Computed values

Cu2BiF8 in C2/m, no. 12
functional: rev-vdW-DF2
enthalpy of formation: -1.83 eV per atom

Mg3Lu4Co2 in P2/m, no. 10
functional: optB88-vdW
calculated E_gap: 0.00 eV

Ir4Al2InSn3 in Pm
functional: r2SCAN
electronic density of states near the Fermi level (within about 0.4 eV): 0.298 states/eV per atom
excess enthalpy over a mechanical mixture of P2/m Ir4In3Sn3 and P2/m Ir4Al3Sn3: -2.691 meV/atom

D024 TiPt3, (0001) face, 4.5 Å slab
functional: HSE06
work function Φ: 5.48 eV
expt.: TiPt3 (Pm-3m): work function 5.02 eV (single crystal, (111) face, ultraviolet photoelectron spectroscopy)

ZrTa2NbN4 in P-6m2, (11-20) surface, 6.0 Å film
functional: r2SCAN+D3(BJ)
work function Φ: 3.91 eV

Co2Al2Ge in P-3m1, no. 164
functional: HSE06
electronic density of states near the Fermi level (within about 0.4 eV): 0.451 states/eV per atom

Sc2ZrNiCu2Al3 in Amm2, no. 38
functional: r2SCAN
a-axis length: 3.741 Å
lattice parameter b: 11.70 Å
unit cell dimension c: 6.699 Å

RhIn2 in Fm-3m
functional: HISS
calculated E_gap: 0.00 eV

Y5Ge3 in Fmmm, neutral Ge vacancy (9-fold site), 32-atom cell, Y-rich
functional: PET-MAD-S 1.6 (machine-learned potential)
formation energy E_f: 0.65 eV

Fe3Al2 in Fdd2, no. 43
functional: LDA
magnetic moment: 1.27 μB/atom

Y4Au3Zn in P4/mmm, no. 123, neutral zinc vacancy (V_Zn), pure-element reservoirs, 32-atom supercell
functional: r2SCAN+SOC
remark: doubtful: it includes the strain energy of another functional's geometry
formation energy E_f: 1.31 eV

MgNi2Cu3 in P6/mmm, no. 191
functional: r2SCAN
electronic density of states near the Fermi level (within about 0.4 eV): 0.678 states/eV per atom